{"compound": "Cd2MnI5Cl", "space_group": "Cm", "system": "-3% uniaxial strain along [100]", "method": "r2SCAN+rVV10", "maximum atom-resolved spin moment [μ_B]": 4.507, "E_strain [meV atom⁻¹]": 3.857, "tension-positive uniaxial stress [GPa]": -1.224}
{"compound": "Nd₂O₃", "space_group": "C2/m", "method": "mBEEF", "maximum atom-resolved spin moment [μ_B]": 2.717, "measured": "Nd2O3 (trigonal A-type, P-3m1): ordered moment = 1.87 μB (ceramic, for Nd, 0.28 K, neutron powder diffraction)"}
{"compound": "CaRuO₄", "space_group": "I4₁/a", "method": "GGA-PBEsol", "maximum atom-resolved spin moment [μ_B]": 0.796}
{"compound": "Ag₂TiInO₄", "space_group": "C2/m", "system": "constrained to the Ag₂CrInO₄ lattice", "method": "HSE", "maximum atom-resolved spin moment [μ_B]": 0.751}
{"compound": "ZnMoF₆", "space_group": "R-3", "method": "r²SCAN", "maximum atom-resolved spin moment [μ_B]": 1.285}
{"compound": "Sr₂Mn₂OTe₂F₂", "space_group": "I4/mmm", "method": "PBEsol+SOC", "maximum atom-resolved spin moment [μ_B]": 4.141, "maximum absolute local orbital moment [μ_B]": 0.002}
{"compound": "Cs₂MoOBr₅", "space_group": "I4mm", "system": "+3% (001) biaxial strain", "method": "N12-SX", "maximum atom-resolved spin moment [μ_B]": 0.870}
{"compound": "VWS2Te2", "space_group": "P3m1", "method": "HSE12", "maximum atom-resolved spin moment [μ_B]": 1.272}